| formula | space group | case | functional | remark | result | experiment |
|---|---|---|---|---|---|---|
| high-temperature hexagonal barium monoaluminate | - | - | PBEsol | - | minimum optical phonon frequency ω_min at the Γ point (imaginary modes negative) 32.59 1/cm | - |
| C49 zirconium disilicide | - | -1.5% uniaxial deformation along [100] | MS-B86bl | - | N(E) within ~0.2 eV of EF 0.224 states/eV per atom; total energy per atom referenced to zero strain 2.437 meV atom⁻¹; uniaxial stress σ (positive in tension) -3.053 GPa | - |
| WC-type molybdenum monophosphide | - | - | PET-OMAD-S (machine-learned potential) | - | polycrystalline shear modulus in the Voigt-Reuss-Hill approximation 111.8 GPa; isotropic Young's modulus in the Voigt–Reuss–Hill (VRH) scheme 286.5 GPa; C11 301.5 GPa; C12 126.3 GPa; C13 185.7 GPa; C33 427.4 GPa | - |
| Ca2LaO2 | R-3m | - | rVV10 | - | minimum optical phonon frequency ω_min at the Γ point (imaginary modes negative) 101.9 1/cm | - |
| rock-salt magnesium selenide | Fm-3m, #225 | -1.5% uniaxial deformation along [111] | r2SCAN | - | unit cell dimension a 5.457 Å; theoretical density 4.223 g/cc; mean nearest-neighbor separation 2.728 Å; distance from selenium to the closest atom in its first coordination shell 2.728 Å; longest Se–neighbour distance in the first coordination sphere 2.728 Å; average transverse strain 0.321 % | unstrained MgSe (rock salt, Fm-3m): density 4.2 g/cm³; unstrained MgSe (rock-salt, Fm-3m): a = 5.45 Å (298 K) |
| N8Sn5Zr | R-3m, #166 | - | DD-RSH-CAM | - | computed minimum vertical band gap 1.815 eV | - |
| Si2Ta2TiZr | I4mm, #107 | - | PBEsol | without LO-TO splitting | top zone-centre optical mode 395 1/cm | - |
| InS2Y | R-3m, #166 | at the lattice parameters of ScInS2 | PBEsol | without LO-TO splitting | top zone-centre optical mode 282 1/cm | - |
| manganese mononitride | I4/mmm, #139 | - | HSE03 | - | magnetic moment per atom 0.00 Bohr magnetons per atom | - |
| AlBa2BiO6 | Fm-3m, #225 | - | PBEsol | - | incompressibility 141 GPa | - |
| ZrV2CuN | P4/mmm | - | PBEsol | without LO-TO splitting | top zone-centre optical mode 750 1/cm | - |
| AuPd2 | I4/mmm, #139 | - | OFR2 | - | volume per atom 15.4 Å³/atom | - |
| orthorhombic ruthenium diboride | - | - | PBEsol | - | intrinsic resistivity at 300 K 29.5 μΩ·cm | resistivity 22.5 μΩ cm (orthorhombic layered, puckered boron honeycomb, 315 K, electrical transport) |
| MgTe | F-43m | +0.8% biaxial strain in the (001) plane | optB88-vdW | - | volume per atom 34.8 Å³/atom | unstrained MgTe (P63mc): volume 33.00 Å³/atom (diffraction) |
| Ba2IN | R-3m, #166 | - | r2SCAN | - | E_f -1.35 eV atom⁻¹ | - |
| MoSe3TaTe | P3m1, #156 | - | optB88-vdW | - | minimum optical phonon frequency ω_min at the Γ point (imaginary modes negative) 18.02 1/cm | - |